Simulation summary

| Formula | Space group | System | Method | Remark | Calculated band gap [eV] | observed |
|---|---|---|---|---|---|---|
| GaAl2P3 | Immm | - | LDA | - | 0.00 | - |
| CrTiN$_{2}$ | C2/m | - | LDA | - | 0.00 | - |
| ZnSnP2 | P-4m2 | +1% biaxial strain in the (001) plane | HSE06 | - | 1.30 | unstrained ZnSnP2 (chalcopyrite, I-42d): band gap = 1.66 eV (at Γ) |
| B19 IrW | Pmma | - | HSE06 | - | 0.00 | - |
| antiperovskite AlY$_{3}$C | - | - | r2SCAN-L | - | 0.00 | - |
| 8H-SiC | P6$_{3}$mc | at 2.5 GPa | DD-RSH-CAM | - | 2.89 | SiC (8-layer polytype, P63mc) at ambient pressure: band gap = 2.8 eV (optical) |
| monoclinic Ti₄MoWAl₆ | C2/m | uniaxial strain ∥ [010]: +0.8% | PBEsol | - | 0.00 | - |
| Ga$_{6}$CuCdCa$_{2}$ | C222 | - | HISS | - | 0.00 | - |
| HfSi2 | P6222 | - | HSE06 | - | 0.00 | HfSi2 (Cmcm): band gap = 0 eV (metallic, no gap) |
| Pb4CdS3Se2 | I4mm | - | PBEsol | doubtful: the gap is so narrow that the bands may be crossed or inverted | 0.09 | - |
| PtSnVSe$_{6}$ | Cm | - | r2SCAN+D3(BJ) | - | 0.00 | - |
| Ga$_{2}$InSb$_{3}$ | C222$_{1}$ | - | AM05 | - | 0.00 | - |
| Y$_{3}$MgC | Pm-3m | +3% uniaxial strain along [110] | r2SCAN | - | 0.00 | - |
| CaCoCu2O4 | P4/mmm | - | HSE06 | doubtful: the cells may be in different spin or electronic states, so their differences needn't come from the stated change | 0.50 | - |
| MgCaSe$_{2}$ | P4/mmm | -1.5% biaxial strain in the (100) plane, other dimensions held | HSE06 | - | 2.14 | - |
| KAuO | I4/mmm | - | PBEsol | - | 1.45 | - |
| CuLuO$_{2}$ | R-3m | -1% biaxial strain in the (10-10) plane | HSE06 | - | 3.93 | - |
| Sn$_{2}$GeSeS$_{2}$ | Cm | - | LDA | - | 0.00 | - |
| AlAuLiCa | Cmc2$_{1}$ | on the lattice of CaMgAuAl | HSE06 | - | 0.00 | - |
| H$_{4}$SnP$_{2}$F$_{2}$ | C2/m | -2% biaxial strain in the (001) plane | TASK | - | 2.50 | - |
| AgZrPd2 | P4/mmm | on the lattice of MgZrPd2 | HSE06 | - | 0.00 | - |
| GaV | Cmcm | -1.5% biaxial strain in the (001) plane | PBEsol+DMFT | - | 0.00 | unstrained GaV (phase not stated): band gap = 0 eV (a metal, no gap) |
| Cu$_{2}$LaMgGe$_{2}$ | P-3m1 | - | HSE06 | - | 0.00 | - |
| Ba2Zn2GeSn | P-6m2 | - | r2SCAN | - | 0.00 | - |